Computed values

When Cu1 Li1 Na1 P1 S4 [I$\bar{4}$] (ε$_{biax}$ = +0.8% in the (001) plane) is calculated with hybrid DFT (HSE06), the calculated band gap is 3.19 eV. When Ba3CaH4N4 [I4mm] is calculated with TASK, the average electron effective mass is 0.50 m0. We ran SevenNet-0 (machine-learned potential) on Ga3 Gd1 O6 [C2/m] (remark: doubtful: the cell and its end members may not have kept one structure) and found that its mixing energy relative to Ga$_2$O$_3$ and Gd$_2$O$_3$ in the C2/m structure is 43.50 meV/atom. When Ca1 Na1 P1 [F$\bar{4}$3m] is calculated with hybrid DFT (HSE06) (remark: doubtful), the directional harmonic mean hole mass ⟨1/m$_h$*⟩⁻¹ is 2.748 m0. We ran hybrid DFT (HSE06) on Pt5Ag [Cmmm] (remark: without LO-TO splitting) and found that its ω$_{max}$(Γ) is 200 1/cm. When Al1 Ca1 Zn1 [F$\bar{4}$3m] is calculated with HSE12, the density of states within about 0.2 eV of the Fermi energy is 0.687 states/eV per atom and the mean magnitude of the group velocity on the Fermi surface is 4.678 10⁵ m/s. When quaternary Heusler MnFeCoSi is calculated with vdW-DF-cx, the average volume per atom is 10.7 Å³/atom. We ran DFT (PBEsol) on K2NiF4-type Sr$_2$VO$_4$ ((001) biaxial strain, ε$_∥$ = +3%, ε$_⊥$ = 0) (remark: without LO-TO splitting) and found that its ω$_{max}$(Γ) is 516 1/cm. In the lab, unstrained Sr2VO4 (I4/mmm) shows a highest zone-centre phonon of 605 cm⁻¹ (polycrystal, 280 K, Lorentz fit to infrared reflectivity).